DFT results

## SnGe₄Si [P3m1, No. 156], (11-20)-plane biaxial strain: -0.75%
GGA-PBE results
frequency of the lowest Γ-point optical mode (negative values denote imaginary frequencies): 44.84 1/cm

## ZrWN2 [Imm2]
LAK results
remark: doubtful
average DOS within approximately ±0.2 eV of the Fermi level: 0.018 states/eV per atom

## HfSSe [P3m1, No. 156], under biaxial strain of -3.6% in the (0001) plane, other dimensions fixed
PBE+D3(BJ) results
E_strain: 33.52 meV/atom
mean biaxial stress (tension positive): -6.409 GPa

## cubic cesium lead tribromide [Pm-3m, No. 221], [110]–[001] shear strain: +5.4%
PBE+D3 results
calculated bandgap: 1.70 eV

## PbMgSSe [Pmm2]
PET-OMat-S (machine-learned potential) results
remark: without LO-TO splitting
highest optical phonon frequency at Γ: 315 1/cm

## BiSbTe₄ [C2/m, No. 12]
vdW-DF-C09 results
V/N: 32.4 Å^3/atom

## 2H-silver indium oxide
GW (G0W0 from PBE) results
calculated bandgap: 1.33 eV
lab value: AgInO2 (3-layer polytype, R-3m): band gap 2.05 eV (powder, diffuse reflectance)

## TaNbW2 [F-43m]
PET-OMAD-S (machine-learned potential) results
V/N: 16.5 Å^3/atom

## B₆P₅N [Cm, No. 8], [100]–[010] shear strain: +3%
r²SCAN+rVV10 results
average electron effective mass: 0.36 mₑ

## Au [Fm-3m], at 2.5 GPa
LDA results
V/N: 16.3 Å^3/atom
lab value: Au (Fm-3m) at ambient pressure: volume 16.88 Å³/atom (293 K, diffraction)

## Ta₅VC₂N₄ [Cm, No. 8]
r²SCAN results
average DOS within approximately ±0.4 eV of the Fermi level: 0.214 states/eV per atom

## V₂GaN [P6₃/mmc, No. 194]
r²SCAN+rVV10 results
average DOS within approximately ±0.2 eV of the Fermi level: 0.733 states/eV per atom

## YGe₂NbO₈ [I-4, No. 82]
GGA-PBEsol results
mass per unit volume: 5.971 g cm⁻³
average nearest-neighbor distance ⟨d_NN⟩: 1.851 Å
a: 4.868 Å
c-axis lattice parameter: 10.68 Å

## Hf₂ZrS₅Se [P3m1, No. 156], (0001)-plane biaxial strain: +1.5%
HSE06@PBE results
calculated lowest direct bandgap: 2.247 eV

## Co₄B₆O₁₃ [I-43m, No. 217]
r²SCAN results
magnetic moment per atom: 0.00 μB per atom

## V₃PdHg₈ [P4/mmm, No. 123]
GGA-PBEsol results
spin polarization ratio near the Fermi energy: 32.27 %
max. atomic spin moment m_s: 2.604 Bohr magnetons

## Ba2SnTe4 [I4/mmm]
GGA-PBEsol results
mass per unit volume: 5.496 g cm⁻³
average nearest-neighbor distance ⟨d_NN⟩: 3.002 Å
a: 5.641 Å
c-axis lattice parameter: 17.16 Å
average of the 6 shortest interatomic distances from the Sn site: 2.862 Å

## LiNbO3-type manganese metastannate, (0001)-plane biaxial strain: -2%
GGA-PBEsol results
V/N: 11.5 Å^3/atom
lab value: unstrained MnSnO3 (R-3): volume 12.02 Å³/atom (diffraction)

## TaNbC [P2/m, No. 10]
GGA-PBEsol results
remark: doubtful: it includes the strain energy of another functional's geometry
energy relative to the ordered Pm structure: 1.123 meV/atom

## CaCu5 [P6/mmm], +1% biaxial strain in the (0001) plane
r²SCAN results
a: 5.120 Å
c-axis lattice parameter: 3.953 Å
mass per unit volume: 6.620 g cm⁻³
average nearest-neighbor distance ⟨d_NN⟩: 2.550 Å
shortest Ca nearest-neighbour distance: 2.956 Å
longest center-to-vertex distance in the Ca coordination polyhedron: 3.234 Å
lab value: unstrained CaCu5 (CaCu5 type, P6/mmm): a = 5.09, c = 4.09 Å

## Ga₄TeSe₂S [P3m1, No. 156]
MACE-MPA-0+D3(BJ) (machine-learned potential) results
frequency of the lowest Γ-point optical mode (negative values denote imaginary frequencies): 21.73 1/cm

## orthorhombic magnesium silicon nitride [Pna2₁, No. 33]
GGA-PBEsol results
V/N: 10.7 Å^3/atom

## GeHf2N4 [Pm]
LDA results
remark: doubtful: it includes the strain energy of another functional's geometry
E_f: -1.19 eV per atom

## Al₂AsSb [R3m, No. 160]
LDA results
C13: 34.62 GPa
C33: 125.0 GPa
C44: 29.93 GPa

## Pb2HfGeSi2N8 [Cm]
MACE-MPA-0 (machine-learned potential) results
remark: without LO-TO splitting
highest optical phonon frequency at Γ: 743 1/cm

## GaScO₃ [Cm, No. 8], lattice parameters set to GaAlO₃ values
LDA results
calculated lowest direct bandgap: 3.893 eV

## Bi2RuFeO6 [R3]
GGA-PBEsol results
magnetic moment per atom: 0.39 μB per atom

## InGaN₂ [P3m1, No. 156], +2% [11-20] uniaxial strain
GFN1-xTB (tight binding) results
E_strain: 1.737 meV/atom
σ_uniaxial (tensile > 0): 2.043 GPa

## La₂ScAlSe₆ [P4/mmm, No. 123]
r²SCAN results
V/N: 25.2 Å^3/atom

## KCuH₂O₂ [C2, No. 5]
HSE results
calculated bandgap: 4.10 eV

## TiPtSi₄ [Amm2, No. 38]
LDA results
remark: doubtful: it includes the strain energy of another functional's geometry
E_f: -0.31 eV per atom

## Nb₃Mo₃CoAg [R3, No. 146], (0001)-plane biaxial strain: -0.75%
MACE-MPA-0 (machine-learned potential) results
V/N: 16.0 Å^3/atom